Calculated properties

With r2SCAN+rVV10, we obtain for Ca2Cu3Zn2 [Cmcm, no. 63] a shear modulus of 25 GPa and a Young's modulus of 66 GPa.
With DFT-HSE06, we obtain for CuMgInTe3 [Cm] a formation energy of -0.61 eV/atom.
Calculations on P replacing S (P_S) in CdZnS2 [P-4m2, no. 115] with the study of a defect (r2SCAN, against HSE06's band edges, with one trapped carrier's self-interaction removed) yield a defect's formation energy in mid-gap, under the growth that favours it of 1.00 eV.
Calculations on Cd(SeH)Br [P63mc, no. 186] with DFT-HSE06 yield a theoretical least direct gap of 2.83 eV and a theoretical band gap with spin-orbit coupling of 2.69 eV.
With DFT-r2SCAN, we obtain for MnCu5 [C2/m, no. 12] a bulk modulus of 145 GPa.
Calculations on Cu8CoGa7O16 [P1, no. 1] with DFT-r2SCAN yield a volume of 11.7 Å³/atom.
With DFT-r2SCAN, we obtain for the (101) surface of Na4UMo4O16 [I41/a] a surface energy of 0.41 J/m2.
With DFT-r2SCAN, we obtain for ZrAg20Au15 [Pmm2] a density of 13.72 g/cm³, an energy above competing phases of 53 meV/atom, a cohesive energy of 3.25 eV/atom and a states at Fermi level of 0.32 per eV per atom.
Calculations on Li2CaPt3 [P6/mmm, no. 191] with DFT-r2SCAN yield a shear modulus of 47 GPa and a Young's modulus of 123 GPa.
With HSE06 with spin-orbit coupling, we obtain for BeGeSb2 [I-42d, no. 122] a theoretical band gap of 0.31 eV.
With r2SCAN+U+rVV10, we obtain for NiSc4O8 [Cmmm, no. 65] a net magnetic moment of 0.00 μB/atom.
With r2SCAN+U, we obtain for RhMo7(P2O7)8 [P-1, no. 2] (remark: the magnetic order is undecided) a largest atomic moment of 1.15 μB, a magnetisation of 0.10 T and a lead of parallel spins over the best other order of -1 meV per magnetic atom.
Calculations on Co2N [Pnnm] with DFT-r2SCAN yield a density of 7.97 g/cm³, an energy above competing phases of 197 meV/atom, a cohesive energy of 4.56 eV/atom and a states at Fermi level of 0.30 per eV per atom. As measured, it has a density of 7.66 g/cm³ (X-ray density).
With PBE0, we obtain for Ruddlesden-Popper Sr2TiO4 [I4/mmm, no. 139] a theoretical least direct gap of 4.50 eV, a theoretical band gap with spin-orbit coupling of 4.31 eV, a density of 5.05 g/cm³ and an energy above competing phases of -11 meV/atom. When it is measured, the band gap is 3.5 eV (powder, UV-Vis against BaSO4) and the density is 4.7 g/cm³.
With DFT-r2SCAN, we obtain for Ho4Zr3O12 [P-1, no. 2] a density of 7.52 g/cm³ and an energy above competing phases of -33 meV/atom.
With r2SCAN+U (on a learned potential's structures, which DFT didn't relax again where its forces were small, with any size correction from that potential's own relaxations), we obtain for ZnMnO(AsO4) [Pnma, no. 62] a migration barrier for interstitial H along the easiest path of 1.009 eV.
With DFT-r2SCAN, we obtain for HfPtSi(210) [Pnma, no. 62] an adsorption energy of O by r2SCAN of -2.07 eV, an adsorption energy of C by r2SCAN of 2.16 eV and an adsorption energy of C less that of O by r2SCAN of 4.23 eV.
Calculations on Al2SnO5 [Cmcm] with DFT-HSE06 yield a theoretical band gap of 5.10 eV.
Calculations on ScInTe3 [R-3m, no. 166] (NM calculation) with DFT-r2SCAN yield a density of 5.14 g/cm³ and a cohesive energy of 3.57 eV/atom.
Calculations on Ba4AgAuO6 [Cmcm, no. 63] with DD-RSH-CAM with spin-orbit coupling yield a theoretical band gap of 3.97 eV.
With DFT-r2SCAN, we obtain for Zr2Rh5Si3 [Cmc21, no. 36] a volume of 14.9 Å³/atom.
With DFT-HSE06, we obtain for BaGdAgTe3 [Cmcm, no. 63] a theoretical band gap of 1.36 eV.
Calculations on MgRh2Ge(110) [Fm-3m, no. 225] with r2SCAN+rVV10 yield a surface energy of 1.54 J/m2.
Calculations on Sr7MgAl12O24Se2(11-20) [R3m, no. 160] with DFT-r2SCAN yield an ionization energy of 4.46 eV.
Calculations on Zr2CTe [R3m, no. 160] with DFT-r2SCAN yield a density of 7.34 g/cm³, an energy above competing phases of 19 meV/atom, a cohesive energy of 6.35 eV/atom and a states at Fermi level of 0.18 per eV per atom.
Calculations on Zr6PtSb2 [P-62m, no. 189] with DFT-r2SCAN yield a volume of 22.0 Å³/atom.
Calculations on FeCu3Al4 [P4/mmm] with DFT-r2SCAN yield a density of 5.84 g/cm³, an energy above competing phases of 27 meV/atom, a cohesive energy of 4.06 eV/atom and a states at Fermi level of 0.20 per eV per atom.
Calculations on Ti2SnO5 [P21/m, no. 11] with G₀W₀@r2SCAN (with r2SCAN's spin-orbit coupling added) yield a theoretical least direct gap by G0W0 with spin-orbit coupling of 3.90 eV and a theoretical excess of the least direct gap over the band gap by G0W0 with spin-orbit coupling of 0.62 eV.
With DFT-HSE06, we obtain for PbSn3Te4 [Pm-3m, no. 221] a theoretical least direct gap of 0.21 eV and a theoretical band gap with spin-orbit coupling of 0.00 eV.
Calculations on Sr16Al24SbO48Se3 [F-43m, no. 216] with DFT-r2SCAN (remark: the magnetic order is undecided) yield a largest atomic moment of 0.47 μB, a magnetisation of 0.01 T and a size of the spin polarisation at Fermi level of 100 %.
Calculations on As2Te [P-3m1] with r2SCAN+D4 yield an elongation of the equilibrium shape of 1, a flatness of the equilibrium shape of 1.59, a share of the equilibrium shape on its main form of face of 50 %, a mean surface energy of the equilibrium shape of 0.26 J/m², a formation energy of a 5 nm particle of 0.109 eV per atom and a sphericity of the equilibrium shape of 0.86.
With the study of adsorption in HSE06+D4 (starting from r2SCAN's structures), we obtain for the (0001) surface of Ti2In2N [R-3m] an adsorption energy of CO by HSE06+D4 of -0.09 eV.